First-principles data

When the (110) facet of ordered Ge0.5Si0.5O2 in #20 (5.1 Å film) is calculated with optB88-vdW (remark: doubtful: it includes the strain energy of another functional's geometry), the surface energy σ is 0.68 J/m2.
Measurements on CdP2Sn (I-42d) find a band gap of 1.17 eV. When chalcopyrite CdP2Sn is calculated with DFT-HSE06, the computed VBM–CBM gap is 1.08 eV.